Simulation summary

At the PET-OMAD-S (machine-learned potential) level, GeSi2N4 (space group #9) (+0.5% biaxial strain in the (010) plane) shows a strain energy of 0.727 meV/atom and an average in-plane stress (σxx + σyy)/2 (tensile > 0) of 2.339 GPa.
At the RPBE+D3 level, InGa2N2Sb (space group #44) shows an electronic density of states near the Fermi level (within about 0.2 eV) of 0.182 states/eV per atom.
In the lab, unstrained Si3N4 (P31c) shows a volume of 10.49 Å³/atom (diffraction). According to MACE-MPA-0 (machine-learned potential), α-trisilicon tetranitride (-2.4% biaxial strain in the (0001) plane) has a volume of 10.3 Å³ per atom.
According to SevenNet-l3i5 (machine-learned potential), HfZrTi2Si4 (space group Pm) has an incompressibility of 146 GPa.